First-principles data

With r2SCAN, we obtain for the (110) surface of HfZrBi [I4mm] (13.2 Å film) an average nearest-neighbor distance ⟨d<sub>NN</sub>⟩ of 3.016 Å, an extent of the slab's atomic coordinates along the surface normal of 11.36 Å and a minimum atomic pair distance r<sub>min</sub> of 2.950 Å.

Calculations on the orthorhombic RuSbP(1 1 0) surface [Pmn2<sub>1</sub>] (10.6 Å slab) with LDA yield a WF of 4.93 eV.

Calculations on the orthorhombic FeMnB<sub>2</sub>(0 1 0) surface [Amm2] (7.2 Å slab) with r2SCAN+rVV10 yield an E<sub>surf</sub> of 3.63 J/m².

Calculations on tetragonal AlPt<sub>8</sub> [I4/mmm] with SG4 (remark: doubtful: it includes the strain energy of another functional's geometry) yield a formation energy per atom of -0.32 eV/atom.

With r2SCAN, we obtain for hexagonal InY<sub>3</sub>O [P6<sub>3</sub>/mmc] a formation energy per atom of -1.55 eV/atom.

Calculations on an In<sub>Pd</sub> center (next to 8 Pd and 3 Te) in triclinic GaPd<sub>8</sub>Te<sub>2</sub> [P-1] (1 in every 24 substituted) with PET-OMat-S (machine-learned potential) yield a ΔE<sub>sub</sub> of -0.03 eV.

Calculations on a Ge<sub>Sn</sub> center in trigonal Sn<sub>3</sub>Pd<sub>2</sub>RhY<sub>3</sub> [P31m] (1 in every 9 substituted) with r2SCAN+SOC (remark: doubtful: it includes the strain energy of another functional's geometry) yield a ΔE<sub>sub</sub> of 0.15 eV.

With r2SCAN, we obtain for CaMg3Mo4O16 [C2] a m<sub>e</sub>* of 3.22 m0.

With HSE06, we obtain for the orthorhombic NiNbTa(1 1 0) surface [Fmmm] (8.4 Å slab) a WF of 4.11 eV.

With HSE06, we obtain for rhombohedral Hf<sub>2</sub>CN [R3m] a density of states within about 0.4 eV of the Fermi energy of 0.267 states/eV per atom.

With PET-OMAD-S (machine-learned potential), we obtain for the (111) surface of Mg6Ga2N [Fm-3m] (14.9 Å film) an E<sub>surf</sub> of 0.68 J/m².

Calculations on the rhombohedral Cr<sub>4</sub>V<sub>3</sub>(11-20) surface [R3m] (4.0 Å slab) with r2SCAN yield an average nearest-neighbor distance ⟨d<sub>NN</sub>⟩ of 2.280 Å, an extent of the slab's atomic coordinates along the surface normal of 2.198 Å and a minimum atomic pair distance r<sub>min</sub> of 2.191 Å.

Calculations on the trigonal InAg<sub>3</sub>Mg<sub>2</sub>(10-10) surface [P-3m1] (16.2 Å slab) with vdW-DF3-opt1 yield a WF of 3.91 eV.

Calculations on tetragonal Sc<sub>4</sub>PS<sub>4</sub> [I4/m] with HSEsol yield a computed electronic band gap of 0.00 eV.

Calculations on a Ge<sub>Ta</sub> center in beta-lithium orthotantalate [C2/c] (1 in every 4 substituted) with r2SCAN yield a net spin magnetic moment per cell of 1 Bohr magnetons and a max. atomic spin moment m<sub>s</sub> of 0.450 Bohr magnetons.

Calculations on a V<sub>Au</sub><sup>×</sup> center in tetragonal SnAu<sub>2</sub>Ti [P4/mmm] (32 atoms per supercell, pure elements as reference) with SOGGA11 (remark: doubtful: it includes the strain energy of another functional's geometry) yield a formation enthalpy of 0.68 eV.

With MACE-MPA-0 (machine-learned potential), we obtain for cubic CoSnGe [F-43m] a formation energy per atom of -0.08 eV/atom.

With r2SCAN+rVV10, we obtain for a V<sub>Ti</sub><sup>×</sup> center (next to 2 Ag, 7 Al, 3 Cu and 4 Ti) in orthorhombic Al<sub>4</sub>Cu<sub>3</sub>AgTi<sub>4</sub> [Amm2] (36-atom simulation cell) a density of states within about 0.4 eV of the Fermi energy of 0.533 states/eV per atom, a spin polarisation in the vicinity of the Fermi level of 3.43 %, a net spin magnetic moment per cell of 13.97 Bohr magnetons and a max. atomic spin moment m<sub>s</sub> of 1.204 Bohr magnetons.

Calculations on Zr3Au2In [P4/mmm] with PBEsol yield a cell volume per atom of 19.7 Å³/atom.

Calculations on a Li<sub>Sn</sub> center in cubic perovskite barium tin oxide (1 in every 8 substituted) with r2SCAN+D3(BJ) yield a ΔE<sub>sub</sub> of 6.02 eV.

Calculations on V2W5C2N5 [P3m1] with MS2 (remark: doubtful: it includes the strain energy of another functional's geometry) yield a formation energy per atom of -0.43 eV/atom.

With r2SCAN+SOC, we obtain for a Hf<sub>Ca</sub> center in orthorhombic NiRh<sub>4</sub>Ca<sub>2</sub>B<sub>4</sub> [Fmmm] (1 in every 8 substituted) a density of states within about 0.4 eV of the Fermi energy of 0.225 states/eV per atom.

With r2SCAN+rVV10, we obtain for Ru4Rh3Ni [P-6m2] a density of states within about 0.2 eV of the Fermi energy of 1.128 states/eV per atom.

With PET-OMat-S (machine-learned potential), we obtain for the (010) surface of Y3Sc2AlN6 [C2/m] (9.8 Å film) an E<sub>surf</sub> of 1.94 J/m².

Calculations on monoclinic Ba<sub>2</sub>SiSSe<sub>3</sub> [P2<sub>1</sub>/m] with PBEsol+D3(BJ) yield a computed widest DOS gap near the Fermi level E<sub>F</sub> of 2.578 eV and a computed ε(lowest unoccupied) − ε(highest occupied) of 2.578 eV.

With r2SCAN, we obtain for tetragonal Au<sub>5</sub>MgSr [I-4m2] a formation energy per atom of -0.58 eV/atom.

With r2SCAN, we obtain for Bi substituting for As in zinc-blende AlAs [F-43m] (12.5% Bi) a computed widest DOS gap near the Fermi level E<sub>F</sub> of 1.058 eV and a computed ε(lowest unoccupied) − ε(highest occupied) of 1.058 eV. Measurements on undoped AlAs (F-43m) find a band gap of 2.16 eV.

With HSE06, we obtain for an Al<sub>i</sub><sup>×</sup> center in tetragonal Al<sub>3</sub>InAg<sub>12</sub> [P4/mmm] (32-atom simulation cell) a density of states within about 0.4 eV of the Fermi energy of 0.250 states/eV per atom.

With PBEsol, we obtain for tetragonal Ni<sub>3</sub>Co<sub>2</sub> [I4/mmm] an elastic tensor component C<sub>13</sub> of 177.5 GPa, an elastic tensor component C<sub>33</sub> of 345.6 GPa, an elastic tensor component C<sub>44</sub> of 164.4 GPa, a max. atomic spin moment m<sub>s</sub> of 1.721 Bohr magnetons, a Poisson's ratio (Hill) of 0.279 and a longitudinal wave speed c<sub>L</sub> in a polycrystal of 6.528 km/s.

With PET-OMat-S (machine-learned potential), we obtain for trigonal CuYMgP<sub>2</sub> [P3m1] a bulk modulus B<sub>0</sub> of 67 GPa.

Calculations on tetragonal CuSrSF [P4/nmm] with HSE06 yield a cell volume per atom of 17.0 Å³/atom. Experimentally, it has a volume of 16.94 Å³/atom (diffraction).

Calculations on hexagonal Sn<sub>2</sub>CoMg<sub>6</sub> [P-62m] with LDA yield a density of states within about 0.4 eV of the Fermi energy of 0.490 states/eV per atom.